{"formula": "Hf2AlN MAX phase", "xc": "MACE-MPA-0 (machine-learned potential)", "bulk modulus [GPa]": 148}
{"formula": "ZrTi2Si6 (zirconium titanium silicide)", "sg": "C222", "xc": "r2SCAN+rVV10", "volume [Å³/atom]": 14.8}
{"formula": "Sr2Ir2AlSi", "sg": "P4mm", "case": "-4.5% biaxial strain in the (001) plane, other dimensions held", "xc": "HSE06", "lowest optical phonon at the zone centre (negative if imaginary) [cm⁻¹]": 110.7}
{"formula": "intermetallic V6IrNi", "sg": "Pm-3", "xc": "PBEsol", "formation energy [eV/atom]": -0.33}
{"formula": "As1 Nb2 P2 Ta1", "sg": "Imm2", "xc": "PBEsol", "lowest optical phonon at the zone centre (negative if imaginary) [cm⁻¹]": 57.49}
{"formula": "Ta2WTiC4 (tantalum tungsten titanium carbide)", "sg": "Amm2", "xc": "PBEsol", "volume [Å³/atom]": 10.9}
{"formula": "Mn3FeAl6", "sg": "Amm2", "xc": "r2SCAN", "remark": "doubtful: it relaxed to a cell whose proportions differ from the given one's by over 8%", "density of states within about 0.4 eV of the Fermi level [states/eV per atom]": 0.467, "spin polarisation near the Fermi level [%]": -33.13, "shear modulus (Hill average) [GPa]": 39.67, "Young's modulus (Hill average) [GPa]": 106.2, "highest zone-centre vibration of the computed cell [cm⁻¹]": 363.0, "largest spin moment on one atom [μB]": 3.165}
{"formula": "ordered Mg0.4Zn0.6S0.4Se0.6", "sg": "R3m", "xc": "r2SCAN", "volume [Å³/atom]": 22.7}
{"formula": "MgS2 (magnesium sulfide)", "sg": "Pa-3", "xc": "PBEsol", "formation energy [eV/atom]": -1.00}
{"formula": "C54 TiSi2", "sg": "Fddd", "xc": "HISS", "computed band gap [eV]": 0.00, "measured": "band gap 0 eV (a metal, no gap)"}
{"formula": "Mo1 S2 Se2 Sn1", "sg": "P-6m2", "xc": "HSE06+D3(BJ)", "lowest optical phonon at the zone centre (negative if imaginary) [cm⁻¹]": -28.57}
{"formula": "HgPbS2 (mercury lead sulfide)", "sg": "P-4m2", "case": "at 1.5 GPa", "xc": "HSE06", "computed smallest direct gap [eV]": 1.641}
{"formula": "YLaSi2 (yttrium lanthanum silicide)", "sg": "Pmc21", "xc": "MACE-MPA-0 (machine-learned potential)", "remark": "without LO-TO splitting", "highest zone-center phonon [cm-1]": 270}
{"formula": "intermetallic Ni2CuIn4", "sg": "I4/mmm", "xc": "TM", "formation energy [eV/atom]": -0.09}
{"formula": "ScNbO4", "sg": "P21/c", "xc": "r2SCAN+D3(BJ)-ATM", "volume [Å³/atom]": 11.8}
{"formula": "SrZn2Si2N", "sg": "Fmmm", "xc": "vdW-DF3-opt1", "volume [Å³/atom]": 16.9}